HSEsol predicts that the (110) surface of tetragonal Fe3Pd5 (P4/mmm) (t_film = 9.6 Å) has an electron work function of 4.63 eV.

HSEsol predicts that a (10-10) surface slab of Pd2Ga2Al (thickness ≈ 11 Å, indices referred to the ordered cell) has an electron work function of 4.73 eV.

HSE06 gives the (110) surface of orthorhombic La3Pd (Cmcm) (t_film = 7.3 Å) an electron work function of 2.74 eV.

r2SCAN predicts that a niobium atom occupying a titanium lattice site in a sheet of TiSn2S6 (1 out of 4) has a lattice parameter along the a axis of 6.287 Å, a distance between the outermost atomic planes of 2.869 Å, an avg. dopant–NN distance (6 neighbors) of 2.486 Å and a per-atom area change ΔA/A0 of 0.745 %.

mTASK gives the (110) surface of tetragonal BeH2 (beryllium hydride) (I-42d) (t_film = 8.3 Å) an E_vac − E_VBM of 8.68 eV.

optB88-vdW gives monoclinic In2Pd4SnSbBi2 (Cm) an electronic density of states near the Fermi level (within about 0.4 eV) of 0.422 states/eV per atom and an excess enthalpy over a mechanical mixture of C2/m InPd2SnBi and C2/m InPd2SbBi of 0.499 meV per atom.

r2SCAN predicts that the (110) surface of Mg3Au2In (P4/mmm) (9.4 Å film) has a mean nearest-neighbor separation of 2.844 Å, a z_max − z_min of the slab's atomic positions of 7.418 Å and a shortest interatomic distance of 2.756 Å.

Experimentally, MnNi3 (Pm-3m) has an ordered moment of 3.18 μB (for Mn, ordered alloy, average Mn moment). GAM predicts that L12 MnNi3 has an electronic density of states near the Fermi level (within about 0.4 eV) of 0.984 states/eV per atom, a spin polarization near the Fermi level of -43.61 % and a highest spin magnetic moment among all atomic sites of 3.589 Bohr magnetons.

r2SCAN+SOC predicts that a calcium atom occupying a lanthanum lattice site in monoclinic La2AgF8 (C2/m) (1 out of 6) has an electronic density of states near the Fermi level (within about 0.4 eV) of 0.202 states/eV per atom.

HSE06 predicts that Bi substituting for Mg (site 3 of 3) in Mg3Cd3S5Se (Pm) (1 in 6) (remark: doubtful: it includes the strain energy of another functional's geometry) has a ΔE_sub of 4.25 eV.

SCAN+rVV10 predicts that a rhenium atom occupying a manganese lattice site in tetragonal Mn2Al (I4/mmm) (1 out of 18) (remark: doubtful: it includes the strain energy of another functional's geometry) has a ΔE_sub of -0.23 eV.

HSE12+SOC predicts that the (10-10) surface of hexagonal CaCuBi (P63mc) (t_film = 4.0 Å) has a calculated band-gap energy of 0.96 eV.

PBEsol gives tetragonal CeFe2P2 (I4/mmm) an electronic density of states near the Fermi level (within about 0.2 eV) of 0.904 states/eV per atom.

r2SCAN predicts that a (110) surface slab of MgSc3Pd2 (≈12 Å thick, Mg → Zn substitution at the outermost Mg sites) has an electron work function of 3.52 eV.

PET-MAD-S 1.6 (machine-learned potential) gives the (110) surface of tetragonal Au5AgZn4 (P4/mmm) (t_film = 4.3 Å) a γ_surf of 0.87 J m-2.

vdW-DF3-opt1 gives RbK2I3 (Immm) a hole effective mass (harmonic mean over directions) of 0.965 m₀.

PBEsol+DMFT predicts that tetragonal MnRh5Cu2 (I4/mmm) has a largest lasting magnetic moment of any d shell in the paramagnetic regime of 2.828 Bohr magnetons and a largest instantaneous d-electron local moment of 3.241 Bohr magnetons.

optPBE-vdW predicts that the (010) surface of orthorhombic LaPTe (Pnma) (t_film = 4.0 Å) has an E_vac − E_VBM of 5.33 eV.

PBEsol gives the (100) surface of tetragonal Tb2BiO2 (I4/mmm) (t_film = 5.8 Å) a γ_surf of 1.01 J m-2.

r2SCAN gives a neutral osmium self-interstitial in cubic Sr2OsH6 (Fm-3m) (72 atoms/cell) a total spin moment ms of the cell of 2 Bohr magnetons.

r2SCAN predicts that a silicon atom occupying an aluminum lattice site (site 1 of 4) in orthorhombic Al7P6As (Imm2) (1 out of 14) has a lattice parameter along the a axis of 3.907 Å, a unit-cell parameter b of 27.09 Å, a length of lattice vector c of 5.469 Å, an avg. dopant–NN distance (4 neighbors) of 2.319 Å and a change in average atomic volume of -0.924 %.

mBEEF gives a magnesium atom occupying a tin lattice site in D019 Ti3Sn (1 out of 6) an electronic density of states near the Fermi level (within about 0.4 eV) of 1.085 states/eV per atom.

r2SCAN gives a neutral B interstitial in Sr5Al5Sn (P-6m2) (44-atom cell, from the pure elements) an energy of formation of 1.76 eV.

vdW-DF-cx predicts that tetragonal TaVMn2Ir2Al2 (P-4m2) has an electronic density of states near the Fermi level (within about 0.4 eV) of 0.320 states/eV per atom.

r2SCAN gives orthorhombic BaMgSi (Pnma) an E_form of -0.42 eV per atom.

optB88-vdW predicts that the (010) surface of La2RhSn4 (Amm2) (6.9 Å film) (remark: doubtful: the cell's symmetry or starting geometry may have kept it from a lower structure) has an electronic density of states near the Fermi level (within about 0.2 eV) of 0.903 states/eV per atom.

PET-MAD-S 1.6 (machine-learned potential) gives tetragonal Ca2Pd2Bi (P4/mbm) (remark: doubtful: it relaxed to a cell whose proportions differ from the given one's by over 8%; without LO-TO splitting) a top zone-centre optical mode of 211 1/cm.

HSE12s gives hexagonal Zr6RuSe2 (P-62m) a calculated band-gap energy of 0.00 eV.

PBEsol predicts that a nickel atom occupying a manganese lattice site in cubic TiMo2Mn (F-43m) (1 out of 8) has a ΔE_sub of 0.13 eV.

Experimentally, KAu3Sn3 (Pmmn) has a = 4.661, b = 7.659, c = 9.271 Å (293 K, diffraction, on the paper's own axes). r2SCAN predicts that KAu3Sn3 (Pmmn) has a lattice parameter along the a axis of 4.663 Å, a unit-cell parameter b of 7.784 Å, a length of lattice vector c of 9.391 Å, a ρ of 9.608 g/cc, a mean nearest-neighbor separation of 2.893 Å and a shortest interatomic distance of 2.775 Å.

r2SCAN gives trigonal Ga5Al3N5P3 (P3m1) an electronic density of states near the Fermi level (within about 0.4 eV) of 0.049 states/eV per atom.

PET-MAD-S 1.6 (machine-learned potential) predicts that tetragonal Cu8Se (I4/mmm) has a G_VRH of 36.21 GPa, a VRH-averaged elastic modulus E of 98.66 GPa, a C11 of 160.6 GPa, a C12 of 87.90 GPa, a C13 of 106.9 GPa and a C33 of 151.3 GPa.